| compound | space group | system | measured | theory | remark | result |
|---|---|---|---|---|---|---|
| L12 Fe3Pt | Pm-3m | (111) surface, 8.5 Å film | - | DFT-PBEsol | - | magnetic moment 2.1 μB per atom |
| RuCuAl₄ | No. 129 | (100) surface plane, 4.1-Å-thick slab | - | r2SCAN+SOC | - | work function 4.4 eV |
| BaScO₂F | No. 123 | - | - | DFT-PBEsol | - | theoretical band gap 2.9 eV |
| Hf₆NiSb₂ | No. 157 | - | - | DFT (r2SCAN) | - | density of states within about 0.4 eV of the Fermi level 0.567 states/eV per atom |
| rock-salt HfC | Fm-3m | - | density = 12.3 g/cm³ (fcc) | DFT-PBE | - | density 12.61 g/cm³; mean distance to the nearest neighbour 2.323 Å; mean distance from Hf to its 6 nearest neighbours 2.324 Å |
| BiSb₃STe₅ | No. 8 | two-dimensional (2D) nanosheet, 2 layers thick | - | DFT (LDA) | doubtful | ionization energy 4.8 eV |
| Ca₃Ag₃AsP₂ | No. 189 | - | - | DFT (LDA) | - | volume 19 Å³ per atom |
| ordered Sn₀.₂₅Ge₀.₇₅ | No. 160 | (11-20) surface plane, slab thickness 4.2 Å, H-passivated | - | DFT-PBE | - | electron affinity 3.4 eV |
| manganese monophosphide (MnP) | - | thin (001)-oriented layer, t ≈ 9 Å, outermost P atoms replaced with Te | - | DFT-PBE | - | density of states within about 0.2 eV of the Fermi level 0.624 states/eV per atom; spin polarisation near the Fermi level -45.69 %; largest spin moment on one atom 2.454 μB |
| elemental silicon (Si) | No. 96 | - | Si (Fd-3m): density = 2328 kg/m³, or 2.328 g/cm³ (300 K, n-type); Si (P43212): a = 5.69, c = 6.77 Å (nanostructure, selected-area electron diffraction) | DFT (r2SCAN) | - | lattice constant a 5.668 Å; lattice constant c 6.844 Å; density 2.546 g/cm³; mean distance to the nearest neighbour 2.365 Å; mean distance from Si to its 4 nearest neighbours 2.375 Å |
| ordered Mg₀.₅Cd₀.₂₅Zn₀.₂₅S | No. 156 | (11-20) surface plane, 4.0-Å-thick slab | - | RPBE | - | ionization energy 6.2 eV |
| Au₃CuSn₄ | No. 12 | (100) surface plane, 5.4-Å-thick slab | - | DFT-PBEsol | - | surface energy 1.0 J/m² |
| RhPd₂ | No. 164 | (0001) surface plane, 6.7-Å-thick slab | - | DFT-PBE | - | surface energy 1.3 J/m² |
| ordered MoS₀.₅Se₀.₅Te | No. 156 | neutral antisite sulfur on the selenium sublattice (site 1 of 2), supercell size: 36 atoms, reference: pure elements | - | MACE-MPA-0 (machine-learned potential) | doubtful: it includes the strain energy of another functional's geometry | formation energy -0.2 eV |
| CdZnO2 | Pmn21 | neutral Cu interstitial, 32-atom cell, from the pure elements | - | DFT-PBEsol | - | formation energy 1.7 eV |
| In2GaAl2Sb5 | Imm2 | (100) surface, 9.1 Å film | - | PET-MAD-S 1.6+D3(BJ) (machine-learned potential) | - | surface energy 0.7 J/m² |
| PtPdGe₂ | No. 31 | (100) surface plane, 7.3-Å-thick slab | - | DFT-PBEsol | - | mean distance to the nearest neighbour 2.461 Å; distance between the film's outermost nuclei 5.566 Å; shortest distance between two atoms 2.428 Å |
| alpha-GaPO4 | P3121 | - | formation enthalpy = -1413 kJ/mol (trigonal) | DFT-PBE | - | formation energy -2.1 eV per atom |
| ordered Ta₀.₂₅Nb₀.₇₅ | No. 225 | vanadium incorporated on the tantalum sublattice, 1 of 8 replaced | - | SCAN | doubtful: it includes the strain energy of another functional's geometry | substitution energy 0.2 eV |
| Mg₂ZnCl₆ | - | sulfur incorporated on the chlorine sublattice (next to 1 Mg and 2 Zn) in a sheet, 1 of 18 replaced | - | DFT (LDA) | doubtful | electron affinity 7.0 eV |
| In4SnS8 | R3m | Sb substituting for S (next to 2 In and 1 Sn), 1 in 16 | - | DFT (LDA) | doubtful: it includes the strain energy of another functional's geometry | substitution energy 1.9 eV |
| alpha-caesium chloride | No. 221 | neutral chlorine interstitial, 32-site supercell | - | DFT-PBE | - | net spin moment of the cell 1 μB; largest spin moment on one atom 0.229 μB |
| zinc monosulfide (ZnS) | No. 160 | (11-20) surface plane, 5.8-Å-thick slab | ZnS (phase not stated): electron affinity = 3.82 eV (300 K) | PBEsol+D3(BJ) | - | electron affinity 3.1 eV |
| Co₂AgCu | No. 99 | (110) surface plane, 7.6-Å-thick slab | - | DFT-PBE | - | mean distance to the nearest neighbour 2.449 Å; distance between the film's outermost nuclei 6.199 Å; shortest distance between two atoms 2.281 Å |